| Formula | Symmetry | System | Method | Remark | Result | measured |
|---|---|---|---|---|---|---|
| tetragonal Pb2HfRuO6 | P4/mmm, #123 | 9 GPa | AM05 | - | DOS near E<sub>F</sub> (about ±0.2 eV) 0.364 states/eV per atom; near-E<sub>F</sub> spin polarization 5.16 %; largest local magnetic moment (spin contribution) 0.864 μB | - |
| LuAuSSe | I4<sub>1</sub>md | - | PET-MAD-S 1.6 (machine-learned potential) | without LO-TO splitting | highest Γ-point phonon frequency 264 1/cm | - |
| HMnO2 | P21/c | -1.5% uniaxial strain along [100] | DFT-LDA | - | DOS near E<sub>F</sub> (about ±0.4 eV) 0.420 states/eV per atom; near-E<sub>F</sub> spin polarization -92.10 %; largest local magnetic moment (spin contribution) 1.867 μB; E<sub>strain</sub> 1.796 meV per atom; uniaxial stress (tension positive) -5.241 GPa | - |
| Na2AlBC2 | P-6m2 | at 2 GPa | DFT-LDA | - | cell volume per atom 11.4 Å3/atom | - |
| Cu<sub>2</sub>GaAlO<sub>4</sub> | P-3m1 | - | r2SCAN meta-GGA | doubtful | hole effective mass (harmonic mean over directions) 4.149 m_e | - |
| hcp rhodium metal | P6<sub>3</sub>/mmc | uniaxial [11-20] strain of +0.8% | PET-OMat-S (machine-learned potential) | - | cell volume per atom 14.2 Å3/atom | unstrained Rh (Fm-3m): volume 13.75 Å³/atom (diffraction) |
| Mg2CdZn3O6 | P3m1 | - | r2SCAN+D4 | - | hole effective mass (harmonic mean over directions) 1.190 m_e | - |
| GeSi<sub>9</sub> | R3m | - | DFT (PBEsol) | - | hole effective mass (harmonic mean over directions) 0.208 m_e | - |
| Eu<sub>2</sub>SmRu<sub>2</sub>Ge<sub>2</sub> | Pbcm | - | PBE+U | - | cell volume per atom 23.1 Å3/atom | - |
| InGaO<sub>3</sub> | R-3 | uniaxial [11-20] strain of -4.5% | HSE06@PBE | - | computed minimum direct energy gap 3.076 eV | unstrained InGaO3 (β-Ga2O3 type, C2/m): band gap 3.3 eV (approximate) |
| Si<sub>6</sub>GeC<sub>5</sub> | P31m | - | r2SCAN meta-GGA | - | cell volume per atom 11.8 Å3/atom | - |
| rock-salt ZrN | Fm-3m | -2.4% uniaxial strain along [001] | SevenNet-l3i5 (machine-learned potential) | without LO-TO splitting | highest Γ-point phonon frequency 506 1/cm | - |
| TlAlH4 | I4/mcm | +3% biaxial strain in the (001) plane | DFT (PBE) | doubtful: the gap is so narrow that the bands may be inverted | electron effective mass 0.29 m_e | - |
| D022 tantalum trialuminide | - | - | MACE-MPA-0 (machine-learned potential) | without LO-TO splitting | highest Γ-point phonon frequency 366 1/cm | - |
| Sr<sub>6</sub>CN<sub>2</sub>Se | P4/mmm | - | DFT (PBE) | - | minimum optical phonon frequency ω<sub>min</sub> at the Γ point (imaginary modes negative) -159.8 1/cm | - |
| GdFe<sub>4</sub>As<sub>12</sub> | Im-3 | - | PBE+U | - | a-axis lattice constant 8.342 Å | a = 8.302 Å (filled skutterudite, polycrystal, powder X-ray diffraction) |